monoclinic copper germanium selenide (Cc, #9) (+1.2% shear strain between [100] and [010]) was studied in HSE06, where its theoretical band gap equals 0.5 eV. In experiments on unstrained Cu2GeSe3 (Cc), the band gap is 0.81 eV (300 K, optical absorption edge). orthorhombic NbW<sub>3</sub>S<sub>4</sub>Se<sub>4</sub> (Imm2, #44) was studied in r2SCAN+D3(BJ), where its theoretical band gap equals 0.0 eV. trigonal TiPt<sub>2</sub>S<sub>3</sub>Se<sub>3</sub> (P3m1, #156) (on the lattice of HfPt2S3Se3) was studied in r2SCAN+D3(BJ) (remark: doubtful: the gap is so narrow that the bands may be crossed or inverted), where its theoretical band gap equals 0.1 eV. orthorhombic Pb<sub>3</sub>SnS<sub>4</sub> (Pmm2, #25) (+1.2% uniaxial strain along [010]) was studied in r2SCAN+rVV10, where its theoretical band gap equals 0.2 eV. Within PBEsol, trigonal NiAuAgIn<sub>2</sub> (P3m1, #156) (-1% uniaxial strain along [11-20]) is found to have a theoretical band gap of 0.0 eV. orthorhombic FeCoMn (Pnma, #62) was studied in HSE06, where its theoretical band gap equals 0.0 eV. tetragonal AgAlSiO<sub>4</sub> (I-4, #82) was studied in HSE06, where its theoretical band gap equals 3.2 eV. Within MGGAC, hexagonal Hf<sub>4</sub>ScGaN<sub>2</sub> (P-6m2, #187) (+2% uniaxial strain along [1-100]) is found to have a theoretical band gap of 0.0 eV. chalcopyrite-type CuPN<sub>2</sub> (+1.2% biaxial strain in the (001) plane) was studied in PBEsol, where its theoretical band gap equals 1.7 eV. Within LDA (VWN), orthorhombic InGaAsSb (Pmmm, #47) is found to have a theoretical band gap of 0.0 eV. orthorhombic RuNb<sub>2</sub>Cr<sub>2</sub>N<sub>5</sub> (Imm2, #44) was studied in PBEsol, where its theoretical band gap equals 0.0 eV. C8H12O4 (P-1) (at 6 GPa) was studied in r2SCAN+D3(BJ), where its theoretical band gap equals 3.5 eV. tetragonal Nb<sub>4</sub>WMo<sub>3</sub> (I4/mmm, #139) (I4/mmm order with 42% unlike pairs) was studied in OFR2, where its theoretical band gap equals 0.0 eV. tetragonal ScSF (P4/nmm, #129) was studied in B3PW91, where its theoretical band gap equals 2.1 eV. Within r2SCAN+rVV10, MAX-phase V<sub>2</sub>GaC (+1% uniaxial strain along [1-100]) is found to have a theoretical band gap of 0.0 eV. hexagonal LuNbN<sub>2</sub> (P6<sub>3</sub>/mmc, #194) was studied in PBEsol+DMFT, where its theoretical band gap equals 0.4 eV. Within OFR2, Cd2SeTe (R3m) is found to have a theoretical band gap of 0.4 eV. Within LDA, trigonal SrCa<sub>3</sub>Cu<sub>4</sub> (P3m1, #156) (-2% uniaxial strain along [1-100]) is found to have a theoretical band gap of 0.0 eV. trigonal SrAg<sub>2</sub>C<sub>2</sub>O<sub>6</sub> (P-3, #147) was studied in DD-r2SCANH, where its theoretical band gap equals 5.5 eV. Within r²SCAN, trigonal Cd<sub>3</sub>Zn<sub>3</sub>SeTe<sub>5</sub> (P3m1, #156) is found to have a theoretical band gap of 0.8 eV. Within HSE06, tetragonal ScAu<sub>2</sub>O<sub>4</sub> (I4<sub>1</sub>/a, #88) is found to have a theoretical band gap of 0.0 eV. Within LDA, CrCo4Ga3 (P4/mmm) (at 4 GPa) is found to have a theoretical band gap of 0.0 eV. SiC (P3m1) (+1.5% shear strain between [11-20] and [0001]) was studied in r²SCAN, where its theoretical band gap equals 2.0 eV. Measurements on unstrained SiC (phase not stated) find a band gap of 2.3 eV (298 K, one of two polymorphs). trigonal TiSnPtS<sub>6</sub> (P-31c, #163) (on the lattice of HfSnPtS6) was studied in sX-LDA, where its theoretical band gap equals 1.2 eV. Within optB88-vdW, hexagonal ZrNiGa (P-62m, #189) is found to have a theoretical band gap of 0.0 eV. rhombohedral Sb<sub>4</sub>Te<sub>3</sub> (R-3m, #166) (-1.5% uniaxial strain along [11-20]) was studied in PBEsol, where its theoretical band gap equals 0.0 eV. Within optB88-vdW, cubic MnZn<sub>12</sub> (Im-3, #204) is found to have a theoretical band gap of 0.0 eV. Within HSE06+D3, beta-arsenic tritelluride (+0.75% biaxial strain in the (0001) plane) is found to have a theoretical band gap of 0.4 eV. Experiment gives unstrained As2Te3 (amorphous) an optical gap of 0.83 eV (298 K, Tauc gap). Within PBEsol+DMFT, tetragonal LaCoGe (P4/nmm, #129) (on the lattice of LaCoSi) is found to have a theoretical band gap of 0.0 eV. Hf4O5 (I4/m) was studied in HSE06, where its theoretical band gap equals 0.0 eV. triclinic CuFeBr<sub>2</sub>I<sub>2</sub> (P1, #1) (+2% biaxial strain in the (001) plane) was studied in PBEsol+U, where its theoretical band gap equals 1.1 eV. tetragonal SrPdZnAsSb (P4/nmm, #129) was studied in PBEsol+DMFT, where its theoretical band gap equals 0.0 eV.